Simulation summary

1. ordered MgS0.25Se0.75 (space group Pm-3m, no. 221), -1.6% strain applied along the [110] axis: optPBE-vdW volume 20.0 Å³ per atom
2. Sc2GaN3 (scandium gallium nitride) (space group Pmmm, no. 47): DFT (LDA) volume 10.4 Å³ per atom
3. LiHgBiF6 (lithium mercury bismuth fluoride) (space group P3, no. 143): DFT-r2SCAN volume 12.2 Å³ per atom
4. CrPdFe2Ni2 intermetallic (space group Imm2, no. 44): HSEsol (remark: not the ground state) volume 12.8 Å³ per atom
5. Pt2InSn intermetallic (space group P4/mmm, no. 123): LAK volume 19.1 Å³ per atom
6. CaNi2Cd intermetallic (space group R-3m, no. 166): r2SCAN+rVV10 volume 19.3 Å³ per atom
7. Cd2MnCl6 (cadmium manganese chloride) (space group P-31m, no. 162): rVV10 volume 24.4 Å³ per atom
8. Ta8Cu intermetallic (space group I4/mmm, no. 139): PET-OMat-S (machine-learned potential) volume 17.7 Å³ per atom
9. MgScNi intermetallic (space group I4mm, no. 107): DFT-PBEsol volume 17.5 Å³ per atom
10. Nb4Co4Ga2BiSb (space group I-4, no. 82): DFT-r2SCAN volume 16.6 Å³ per atom
11. Pb3SnSTe3 (space group R3m, no. 160), -1% strain applied along the [0001] axis: DFT-HSE06 volume 31.7 Å³ per atom
12. ordered BeSe0.4Te0.6 (space group I-4m2, no. 119), at 12 GPa: DFT-r2SCAN volume 17.8 Å³ per atom
13. CdI2-type hafnium(IV) selenide, at 6 GPa: LDA+SOC volume 20.8 Å³ per atom
14. NbIrCo intermetallic (space group P6_3/mmc, no. 194), +3.6% strain applied along the [11-20] axis: PET-OMat-S (machine-learned potential) volume 14.4 Å³ per atom
15. WCu2 intermetallic (space group P6/mmm, no. 191): DFT (LDA) volume 12.4 Å³ per atom
16. BiSbSeTe2 (space group P2/m, no. 10): rVV10 volume 33.1 Å³ per atom
17. Cr3N (chromium nitride) (space group P6_322, no. 182), -3% equibiaxial strain in (0001): DFT-r2SCAN volume 9.7 Å³ per atom
18. Cd2SnSiAs4 (space group I-4, no. 82): DFT (LDA) volume 25.0 Å³ per atom
19. hexagonal cadmium(II) telluride: Stillinger-Weber (force field) volume 34.0 Å³ per atom; vs experimental value: CdTe (F-43m): volume = 34.01 Å³/atom (diffraction)
20. coloradoite (mercury(II) telluride), +1% strain applied along the [111] axis: PET-OMAD-S+D3(BJ) (machine-learned potential) volume 33.4 Å³ per atom; vs experimental value: unstrained HgTe (F-43m): volume = 33.50 Å³/atom (diffraction)
21. CeNiAs (cerium nickel arsenide) (space group P6_3/mmc, no. 194): DFT-PBEsol volume 18.5 Å³ per atom
22. Mg2RuIn2Ga intermetallic (space group C2/m, no. 12): DFT-HSE06 volume 19.5 Å³ per atom
23. CdSn (space group Pm-3m): DFT-r2SCAN volume 25.2 Å³ per atom
24. CuRh2 intermetallic (space group I4/mmm, no. 139): PET-OMat-S (machine-learned potential) volume 13.5 Å³ per atom